First-principles data

| Formula | Space group | Case | Functional | Formation energy [eV per atom] | experimental value |
|---|---|---|---|---|---|
| W<sub>6</sub>Ni<sub>8</sub>Be<sub>15</sub> | Fm-3m, cubic | - | DFT-r2SCAN | -0.31 | - |
| In<sub>4</sub>PbBi<sub>5</sub> | P3m1, trigonal | - | DFT-r2SCAN | -0.04 | - |
| KCoAsO<sub>4</sub> | R-3, rhombohedral | - | r2SCAN+U+rVV10 | -1.67 | - |
| Ca<sub>2</sub>Fe<sub>3</sub>O<sub>3</sub>S<sub>2</sub> | P4/mmm, tetragonal | - | DFT-r2SCAN | -1.74 | - |
| AuBe5-type ZrNi<sub>5</sub> | - | - | DFT-PBE | -0.33 | formation enthalpy = -210 kJ/mol, or -0.362 eV per atom |
| LiV4O4F | P21/m | - | r2SCAN+rVV10 | -2.42 | - |
| AgIn3As2S2 | P-4m2 | - | DFT-r2SCAN | -0.46 | - |
| potassium chromite | R3m, rhombohedral | - | DFT-PBE | -1.74 | - |
| K<sub>3</sub>CuF<sub>5</sub> | C2/c, monoclinic | - | DFT-r2SCAN | -2.57 | - |
| NbNi4Be2Si2 | I4/mmm | - | DFT-r2SCAN | -0.51 | - |
| thallium cobalt trichloride | R-3c, rhombohedral | - | DFT-HSE06 | -1.16 | - |
| Ba2Mg3Si2N6 | C2/m | no spin | DFT-r2SCAN | -1.10 | - |
| Eu<sub>2</sub>LuBe<sub>2</sub>Si<sub>4</sub> | Amm2, orthorhombic | - | DFT-r2SCAN | -0.57 | - |
| Be<sub>6</sub>CN<sub>3</sub> | R-3, rhombohedral | - | DFT-r2SCAN | -0.70 | - |
| silver indium ditelluride | Ibam, orthorhombic | - | r2SCAN+rVV10 | -0.28 | AgInTe2 (I-42d): formation enthalpy = -115 kJ/mol (at 298 K, by electromotive force measurements) |
| FeNi<sub>4</sub> | P6<sub>3</sub>/mmc, hexagonal | - | DFT-r2SCAN | -0.01 | - |
| AgAuTe2 | I-42d | - | r2SCAN+rVV10 | 0.06 | - |
| K<sub>2</sub>NaIF<sub>2</sub> | Pnma, orthorhombic | - | DFT-r2SCAN | -2.38 | - |
| CsAgF<sub>6</sub> | R-3, rhombohedral | treated as non-magnetic | DFT-r2SCAN | -1.53 | - |
| Li<sub>4</sub>Ca<sub>3</sub>F<sub>10</sub> | Immm, orthorhombic | - | DFT-r2SCAN | -3.70 | - |
| Cd<sub>3</sub>AsI<sub>3</sub> | Cm, monoclinic | - | DFT-r2SCAN | -0.54 | - |
| RePtB<sub>2</sub> | R-3m, rhombohedral | - | DFT-PBE | -0.15 | - |
| NiO(OH) | Cm | - | r2SCAN+U+rVV10 | -0.99 | NiO(OH) (phase not stated): formation enthalpy = -391.2 kJ/mol, or -1.014 eV/atom (298 K) |
| lead(IV) fluoride | I4/mmm, tetragonal | - | DFT-PBE | -1.83 | formation enthalpy = -225.1 kcal/mol (single crystal, 298 K) |
| Li5SbO5 | C2/m | - | DFT-PBE | -1.86 | - |
| Ta<sub>6</sub>Te<sub>2</sub>Se | Pmmn, orthorhombic | - | r2SCAN+rVV10 | -0.35 | - |
| Eu2SiO4 | C2/m | - | DFT-r2SCAN | -3.21 | - |
| HfFeP | Pnma, orthorhombic | - | DFT-r2SCAN | -0.96 | - |
| ThRhGe | Pnma, orthorhombic | - | DFT-PBEsol | -0.92 | - |
| PrPt<sub>3</sub>Cd<sub>5</sub> | Amm2, orthorhombic | - | DFT-r2SCAN | -0.52 | - |
| YZr<sub>2</sub>CuGa<sub>2</sub> | Cmcm, orthorhombic | treated as non-magnetic | DFT-r2SCAN | -0.51 | - |
| Gd(NH2)F2 | P21/m | - | r2SCAN+rVV10 | -2.35 | - |